* Fe6CN2 (P-31m), at 15 GPa: vdW-DF-cx net spin moment 0.84 Bohr magnetons per atom
* Mn4NiC2As (P-6m2), +0.8% biaxial strain in the (11-20) plane: mBEEF net spin moment 1.26 Bohr magnetons per atom
* MgCu2ZnO4 (C2, monoclinic): DFT-PBEsol (remark: doubtful) net spin moment 0.12 Bohr magnetons per atom
* CsTmS2 (P6_3/mmc, hexagonal): DFT-PBEsol net spin moment 0.50 Bohr magnetons per atom
* FePb4 (P4/mcc, tetragonal): DFT-HSE06 net spin moment 0.55 Bohr magnetons per atom
* Ce2CN2O2 (P-3m1, trigonal): mTASK net spin moment 0.29 Bohr magnetons per atom
* Sr2UCu2S5 (C2/m, monoclinic), [001] axis strained uniaxially by +3%: HISS net spin moment 0.20 Bohr magnetons per atom
* GdScGa (I4/mmm, tetragonal): DFT-PBEsol net spin moment 2.45 Bohr magnetons per atom
* PbMnZnF6 (P312, trigonal): PBEsol+U net spin moment 0.56 Bohr magnetons per atom
* Mn2CoMg (F-43m): M06-SX (remark: not the ground state) net spin moment 2.58 Bohr magnetons per atom
* full-Heusler MnFe2Si, (001) biaxial strain, ε = +3%: DFT (LDA) net spin moment 0.75 Bohr magnetons per atom; vs observed: unstrained MnFe2Si (Fm-3m): saturation moment per atom 0.65 μB (magnetization)
* BiVCl6 (R-3): DFT-r2SCAN net spin moment 0.25 Bohr magnetons per atom
* Ca2MnI6 (P-31m, trigonal): DFT (LDA) net spin moment 0.56 Bohr magnetons per atom
* UFeGa (P-62m, hexagonal), [0001] axis strained uniaxially by +2.4%: AM05 net spin moment 0.15 Bohr magnetons per atom
* iron monosilicide (FeSi) (P6/mmm, hexagonal): MS2 net spin moment 0.67 Bohr magnetons per atom; vs observed: FeSi (phase not stated): saturation moment per atom 0.1 μB (5 K, disordered alloy, per Fe atom, magnetisation measurements)
* Li2MnZrSe4 (P2/m, monoclinic), antiferromagnetic order between adjacent (010) planes: DFT-r2SCAN net spin moment 0.00 Bohr magnetons per atom